{"formula": "Ag3In4Sn", "sg": "P3m1", "case": "Ga substituting for In (next to 3 Ag and 9 In), 1 in 16", "xc": "r²SCAN", "remark": "doubtful: the cells may differ in a second way, such as a distortion that only some of them made, so their differences needn't come from the stated change", "substitution energy [eV]": 0.12}
{"formula": "Ta2MoSi2", "sg": "P4/mbm", "case": "(100) surface, 13.1 Å film", "xc": "r2SCAN+SOC", "density of states within about 0.2 eV of the Fermi level [states/eV per atom]": 0.436}
{"formula": "TaNbMoP3", "sg": "Amm2", "xc": "mBEEF", "density of states within about 0.4 eV of the Fermi level [states/eV per atom]": 0.293}
{"formula": "Y3Sc3AsS5", "sg": "Cm", "xc": "HSE", "calculated band gap [eV]": 0.00}
{"formula": "Au3Ag3In2", "sg": "P3m1", "case": "neutral antisite Ag on the In sublattice (Ag_In) (next to 3 Ag and 6 In), 32-atom cell", "xc": "TM", "density of states within about 0.4 eV of the Fermi level [states/eV per atom]": 0.313}
{"formula": "Cd2Zn2Hg2S3Se3", "sg": "Cm", "xc": "PET-MAD-S 1.6 (machine-learned potential)", "bulk modulus [GPa]": 56}
{"formula": "MnRh4NiGa2", "sg": "P4/mmm", "case": "Zn-on-Ni substitution (Zn_Ni), 1 in 4", "xc": "GGA-PBEsol", "density of states within about 0.4 eV of the Fermi level [states/eV per atom]": 0.734, "spin polarisation near the Fermi level [%]": 11.45, "net spin moment of the cell [μB]": 21.64, "largest spin moment on one atom [μB]": 3.465}
{"formula": "magnesium pyrovanadate", "sg": "C2/c", "case": "Au-on-Mg substitution (Au_Mg), 1 in 8", "xc": "PBEsol+U", "net spin moment of the cell [μB]": 1, "largest spin moment on one atom [μB]": 0.439}
{"formula": "MoIr3", "sg": "P63/mmc", "case": "Ag substituting for Ir, 1 in 18", "xc": "HSE", "substitution energy [eV]": 2.49}
{"formula": "YO2", "sg": "C2/m", "case": "(0 1 0) slab, 7.4 Å film", "xc": "SevenNet-0 (machine-learned potential)", "surface energy [J/m²]": 1.11}
{"formula": "Cs2Cu2Cd2SeS3", "sg": "Cm", "xc": "vdW-DF2", "calculated band gap [eV]": 1.57}
{"formula": "CaAuAs", "sg": "P6_3mc", "case": "(11-20) slab, 4.4 Å film", "xc": "TM", "ionization potential [eV]": 4.11}
{"formula": "In5AlAs3Sb3", "sg": "P3m1", "xc": "HSE", "calculated gap between filled and empty levels [eV]": 0.098}
{"formula": "AlSiP3", "sg": "Pnma", "case": "(0 0 1) slab, 6.1 Å film", "xc": "WC", "remark": "doubtful: it includes the strain energy of another functional's geometry", "surface energy [J/m²]": 0.53}
{"formula": "RhPt", "sg": "R-3m", "case": "(10-11) surface, 7.0 Å film", "xc": "GGA-PBEsol", "work function [eV]": 5.48}
{"formula": "ZrTi5N", "sg": "Cm", "xc": "r²SCAN", "density [g/cm³]": 5.006, "mean distance to the nearest neighbour [Å]": 2.104, "lattice constant a [Å]": 5.339, "lattice constant b [Å]": 8.875, "lattice constant c [Å]": 4.825, "β of the conventional cell [°]": 90.99}
{"formula": "LaAgAl4Ge2", "sg": "R-3m", "case": "(10-10) slab, 6.1 Å film", "xc": "r²SCAN", "remark": "doubtful", "density of states within about 0.2 eV of the Fermi level [states/eV per atom]": 0.296}
{"formula": "Mg4RhPd2Ag", "sg": "R-3m", "xc": "HSE", "density of states within about 0.4 eV of the Fermi level [states/eV per atom]": 0.333}
{"formula": "Ni3Ag7Cu2Sn4", "sg": "Pm", "xc": "r²SCAN", "density of states within about 0.4 eV of the Fermi level [states/eV per atom]": 0.379}
{"formula": "K2Hg2AsSb", "sg": "P3m1", "xc": "PET-OMat-S (machine-learned potential)", "energy of formation [eV per atom]": -0.34}
{"formula": "α-platinum dioxide", "sg": "P-3m1", "xc": "r2SCAN+rVV10", "volume [Å³ per atom]": 11.4}
{"formula": "LiAlSi2O6", "sg": "C222", "xc": "r²SCAN", "lattice constant a [Å]": 5.244, "lattice constant b [Å]": 9.072, "lattice constant c [Å]": 5.469}
{"formula": "A15 V3Au", "sg": "Pm-3n", "case": "Y substituting for Au, 1 in 8", "xc": "PET-OMAD-S (machine-learned potential)", "substitution energy [eV]": 3.03}
{"formula": "CsHg2GaTe4", "sg": "I222", "case": "(0 0 1) slab, 9.4 Å film", "xc": "HSE", "calculated smallest direct gap [eV]": 2.450}
{"formula": "Sn2HgBi2", "sg": "P4/mbm", "xc": "HISS+SOC", "density of states within about 0.2 eV of the Fermi level [states/eV per atom]": 0.396}
{"formula": "SrFe2OSe2", "sg": "Pmmn", "case": "Ca-on-Sr substitution (Ca_Sr), 1 in 4", "xc": "r2SCAN+rVV10", "remark": "not the ground state", "net spin moment of the cell [μB]": 32, "largest spin moment on one atom [μB]": 3.364}
{"formula": "Mn2FePtNi2", "sg": "P4mm", "xc": "PET-OMat-S (machine-learned potential)", "energy of formation [eV per atom]": -0.11}
{"formula": "YCo2P2", "sg": "P-3m1", "case": "C-on-P substitution (C_P), 1 in 12", "xc": "r²SCAN", "density of states within about 0.4 eV of the Fermi level [states/eV per atom]": 0.639}
{"formula": "Cu7GaSi2", "sg": "I4/mmm", "case": "(100) surface, 5.9 Å film", "xc": "GGA-PBEsol", "density of states within about 0.2 eV of the Fermi level [states/eV per atom]": 0.319}
{"formula": "Cs2ThI6", "sg": "Fm-3m", "xc": "HSE", "calculated band gap [eV]": 4.03}
{"formula": "ZrIrRhIn", "sg": "I-4m2", "case": "Co-on-Ir substitution (Co_Ir), 1 in 8", "xc": "GGA-PBEsol", "density of states within about 0.4 eV of the Fermi level [states/eV per atom]": 0.336}
{"formula": "AgHgPS4", "sg": "Pc", "case": "neutral P-on-Hg antisite, 28-atom cell", "xc": "r²SCAN", "calculated widest gap near the Fermi level [eV]": 0.618, "calculated gap between filled and empty levels [eV]": 0.574, "expt.": "undoped AgHgPS4 (Pc): band gap 2.63 eV (optical band gap)"}